First-principles data

| compound | space group | functional | volume per atom [Å³/atom] | expt. |
|---|---|---|---|---|
| KAgSe | P-6m2 | r²SCAN+rVV10 | 26.9 | KAgSe (P4/nmm): volume 25.84 Å³/atom (diffraction) |
| Hf2O3(OH)2 | P21/m | HSE06 | 10.2 | - |
| CsNb2Cl7 | #13 | r²SCAN+rVV10 | 25.8 | - |
| LuNpN2 | #166 | r²SCAN | 14.2 | - |
| BeRuS2 | #156 | r²SCANh | 14.7 | - |
| Li3CuO2 | #136 | r²SCAN | 10.6 | - |
| La3CN | #12 | HSE06 | 23.6 | - |
| GdCo2 | #227 | r²SCAN | 15.6 | - |
| ErCrB4 | #65 | PBE | 9.6 | - |
| HfGeTe4 | #36 | r²SCAN+D4 | 30.1 | volume 29.03 Å³/atom (290 K, diffraction) |
| BaCd(SO4)2 | #15 | HSE06 | 15.5 | - |
| Na2FeO3 | #12 | r²SCAN+U | 10.8 | - |
| brownmillerite Ca2FeAlO5 | - | r²SCAN | 11.6 | - |
| LiAlGe | #216 | r²SCAN | 17.7 | volume 17.81 Å³/atom (293 K, diffraction) |
| K2Mn3V2O8(OH)2 | #12 | r²SCAN+U | 12.7 | volume 12.83 Å³/atom (293 K, diffraction) |
| Li9Sm3Zn4 | #123 | PBEsol | 20.5 | - |
| MgTiAu2 | #225 | r²SCAN | 17.1 | - |
| La2CuO4 | Cmce | r²SCAN | 13.6 | volume 13.63 Å³/atom (diffraction) |
| BiMn5Te8 | #156 | r²SCAN+rVV10 | 27.1 | - |
| EuF2 | P63mc | r²SCAN | 15.9 | EuF2 (Fm-3m): volume 16.23 Å³/atom (diffraction) |
| FeReF7 | #8 | r²SCAN+U | 14.2 | - |
| NaLa6OsI12 | #148 | r²SCAN+rVV10 | 41.3 | volume 42.39 Å³/atom (diffraction) |
| LiZnF3 | #8 | PBEsol | 10.8 | - |
| Mg13TlPb5 | P3m1 | r²SCAN | 26.1 | - |
| Ra4AcSbPo4 | #139 | r²SCAN+rVV10 | 47.0 | - |
| CeYNi2P2 | P-3m1 | r²SCAN | 17.3 | - |
| ThZrO4 | #13 | HSE06 | 13.5 | - |
| RbBiW2O8 | #164 | HSE06 | 21.3 | - |
| FeTiO3 | #33 | r²SCAN+U | 10.2 | FeTiO3 (R-3): volume 10.53 Å³/atom (diffraction) |
| Li2PdF6 | P42/mnm | r²SCAN+rVV10 | 10.4 | Li2PdF6 (P21/c): volume 10.73 Å³/atom (diffraction) |
| In2ZrF6 | P-3m1 | PBE | 24.8 | - |
| La3AgNiO6 | #167 | r²SCAN | 13.8 | - |